Computed values

Crystal & Space group & Case & measured & Method & Remark & Result \\
\hline
LaMn$_{2}$Si & R3m & - & - & DFT-r2SCAN & metallic, and in good metals electrons carry most of the heat & ratio of bulk to shear moduli (K/G) 1.29; longitudinal wave velocity 4.96 km/s; transverse wave speed c$_{T}$ 3.06 km/s; Debye sound velocity v$_{D}$ 3.37 km/s; Debye temperature 365 K; κ$_{ph}$,min 0.82 W/m-K \\
ScIn & Cmcm & - & - & DFT-r2SCAN & - & worst-axis ρ$_{0λ}$ 52.0 ×10⁻¹⁶ Ω m²; degree of spin polarization of the current -32 % \\
LiNbO3-type LiOsO3 & R3c & - & - & DFT-r2SCAN & - & enthalpy of formation -1.52 eV per atom \\
YScSi2 & Amm2 & - & - & DFT-r2SCAN & - & average QTAIM charge of Y 1.51 e; average QTAIM charge of Sc 1.46 e; average QTAIM charge of Si -1.49 e \\
Cu$_{2}$ZrTeSeS & C2/m & - & - & DFT-r2SCAN & - & ε′(633 nm) 12; optical dielectric constant (imaginary part, 633 nm) 13 \\
LaRu2SnP & P4/nmm & 119Sn Mössbauer spectrum & - & DFT-r2SCAN & - & isomer shift (IS) at the Sn site relative to CaSnO$_{3}$ or SnO$_{2}$ 1.64 mm/s; quadrupole splitting ΔE$_{Q}$ of Sn 1.02 mm/s; Sn-site V$_{zz}$ -12.3 ×10²¹ V/m²; (V$_{xx}$ − V$_{yy}$)/V$_{zz}$ at the Sn site 0.00 \\
Pt2Cu5Ga & Pbam & - & - & DFT-r2SCAN & - & interband contribution to ε$_{2}$ at 3 eV 9.8; interband contribution to ε$_{2}$ at 5 eV 5.5 \\
MgMnPt$_{4}$Ga$_{2}$ & C2/m & - & - & DFT-r2SCAN & elastically unstable & ρ$_{calc}$ 13.9 g/cm^3 \\
NaLaNb$_{2}$O$_{7}$ & I$\bar{4}$m2 & - & - & DFT-r2SCAN & - & ab-plane effective electron mass 0.38 m_e \\
Ba$_{6}$IrPt$_{2}$ & R$\bar{3}$ & - & - & DFT-r2SCAN & - & PDOS(E$_{F}$) of barium 5d orbitals per eV per atom of Ba 0.67; PDOS(E$_{F}$) of iridium 5d orbitals per eV per atom of Ir 0.22; PDOS(E$_{F}$) of platinum 5d orbitals per eV per atom of Pt 0.054 \\
Na3BiO(OH)4·2H2O & P-1, no. 2 & - & - & r²SCAN+rVV10 & - & Bi-site V$_{zz}$ -77.5 ×10²¹ V/m²; (V$_{xx}$ − V$_{yy}$)/V$_{zz}$ at the Bi site 0.14; magnitude of the Bi quadrupole coupling constant 791 MHz; maximum bismuth nuclear quadrupole resonance (NQR) frequency 132 MHz \\
ScCu$_{2}$In & P6$_{3}$/mmc & - & - & DFT-r2SCAN & - & CIE 1976 lightness 77; CIE a* -1; CIELAB yellow-blue coordinate b* 1; chroma C* 1 \\
Sr$_{6}$Cu$_{3}$N$_{5}$ & P4$_{2}$mc & - & - & DFT-r2SCAN & - & modulus of rigidity (G) 30.2 GPa; E-modulus 78.7 GPa; Poisson coefficient 0.30; ρ$_{calc}$ 4.79 g/cm^3; bulk modulus B 66.8 GPa; universal anisotropy index (5G_V/G$_{R}$ + K$_{V}$/K$_{R}$ − 6) 0.34 \\
C$_{6}$H$_{13}$O$_{3}$PSe & Cc & - & - & r²SCAN+rVV10 shifted to the HSE06 gap & - & n$_{b}$(589 nm) 1.63; refractive index at 27° from [001] at a wavelength of 589 nm 1.65; refractive index n at 38° from [100] (λ = 589 nm) 1.66 \\
CaRh$_{2}$As$_{2}$ & I4/mmm & - & - & DFT-r2SCAN & - & Bader volume averaged over Ca sites 13.5 Å3; Bader volume averaged over Rh sites 18.6 Å3; Bader volume averaged over As sites 19.7 Å3 \\
Y$_{2}$RhIrZn & Imm2 & - & - & DFT-r2SCAN & - & CIE 1976 lightness 73; CIE a* 3; CIELAB yellow-blue coordinate b* 0.00; chroma C* 3 \\
Cu6NbWTe8 & P-4m2 & - & - & r²SCAN+rVV10 & - & unsigned on-site spin magnetic moment (W, w/ SOC) 0.35 Bohr magnetons; total spin moment (SOC included) 0.67 μB per formula unit \\
La$_{5}$Sn$_{3}$ & P6$_{3}$/mcm & 119Sn Mössbauer effect & - & DFT-r2SCAN & - & isomer shift (IS) at the Sn site relative to CaSnO$_{3}$ or SnO$_{2}$ 1.88 mm/s; quadrupole splitting ΔE$_{Q}$ of Sn -0.71 mm/s; Sn-site V$_{zz}$ 8.42 ×10²¹ V/m²; (V$_{xx}$ − V$_{yy}$)/V$_{zz}$ at the Sn site 0.31 \\
Ba$_{3}$Cu$_{2}$Sc$_{2}$O$_{5}$S$_{2}$ & I4/mmm & - & band gap 3.27 eV (powder, diffuse reflectance) & DFT-HSE06 & - & calculated lowest direct bandgap 2.97 eV; calculated band gap in the presence of spin-orbit coupling 2.95 eV \\
Ba2AlPaO6 & Fm-3m & - & - & DFT-r2SCAN & - & Ba-site V$_{zz}$ 0.00 ×10²¹ V/m²; Al-site V$_{zz}$ 0.00 ×10²¹ V/m²; Pa-site V$_{zz}$ 0.00 ×10²¹ V/m²; O-site V$_{zz}$ 1.12 ×10²¹ V/m²; (V$_{xx}$ − V$_{yy}$)/V$_{zz}$ at the O site 0.00; magnitude of the O quadrupole coupling constant 0.695 MHz \\
MgCu$_{2}$In$_{2}$ & Pmmn & - & - & DFT-r2SCAN & - & λ$_{dip}$ (reflectance) 580 nm; reflectivity at the dip 59 % \\
Ba$_{2}$Pt$_{7}$Al$_{12}$ & P$\bar{6}$ & - & - & DFT-r2SCAN & - & average QTAIM charge of Ba 1.19 e; average QTAIM charge of Pt -3.42 e; average QTAIM charge of Al 1.80 e \\
YMg$_{14}$Bi & Amm2 & - & - & DFT-r2SCAN & - & worst-axis ρ$_{0λ}$ 30.6 ×10⁻¹⁶ Ω m² \\
Y4As3Se & I4/mmm & - & - & DFT-r2SCAN & - & CIE 1976 lightness 62; CIE a* -2; CIELAB yellow-blue coordinate b* -4; chroma C* 4 \\
K$_{2}$BaNb$_{2}$O$_{7}$ & I4/mmm & - & - & r²SCAN shifted to the HSE06 gap & - & energy at which direct absorption first reaches 1 per micrometre 4.06 eV; calculated onset–gap separation (E$_{onset}$ − E$_{gap}$) 1.20 eV; energy at which direct absorption first reaches 10 per micrometre 4.15 eV; direct absorption coefficient at 589 nm 0.00 per μm; photovoltaic efficiency limit of a 0.5 μm film from direct optical transitions 0.3 % \\
Y$_{2}$Ni$_{4}$Ge$_{3}$P & P4mm & - & - & DFT-r2SCAN & - & ε′(633 nm) 2.0; optical dielectric constant (imaginary part, 633 nm) 12 \\
K$_{3}$Mg$_{2}$PdF$_{9}$ & P$\bar{3}$m1 & - & - & DFT-r2SCAN & - & ab-plane effective electron mass 8.3 m_e \\
Sc2HfTiP4 & P2/m & - & - & DFT-r2SCAN & - & PDOS(E$_{F}$) of scandium 3d orbitals per eV per atom of Sc 0.40; PDOS(E$_{F}$) of hafnium 5d orbitals per eV per atom of Hf 0.60; PDOS(E$_{F}$) of titanium 3d orbitals per eV per atom of Ti 1.65; PDOS(E$_{F}$) of phosphorus 3p orbitals per eV per atom of P 0.11 \\
Y4Fe4Co12B3C & P-6m2 & - & - & DFT-r2SCAN & - & B 2p orbital occupancy per atom 2.8; centre of gravity of the occupied B 2p states with respect to the Fermi energy -4.15 eV; C 2p orbital occupancy per atom 3.5; centre of gravity of the occupied C 2p states with respect to the Fermi energy -5.22 eV \\
La$_{2}$NpPuN$_{6}$ & P2$_{1}$/c & - & - & DFT-r2SCAN & - & spacing between the uppermost valence band and the next one of like spin 0.00 eV \\
Nb$_{2}$PtGa & P4/mmm & - & - & DFT-r2SCAN & - & Nb-site V$_{zz}$ 2.72 ×10²¹ V/m²; (V$_{xx}$ − V$_{yy}$)/V$_{zz}$ at the Nb site 0.85; magnitude of the Nb quadrupole coupling constant 21.1 MHz; maximum niobium nuclear quadrupole resonance (NQR) frequency 3.30 MHz; Ga-site V$_{zz}$ -7.14 ×10²¹ V/m²; (V$_{xx}$ − V$_{yy}$)/V$_{zz}$ at the Ga site 0.00 \\
K2Fe(SO4)2·2H2O & P-1 & - & - & r²SCAN+U & - & compression modulus 36 GPa \\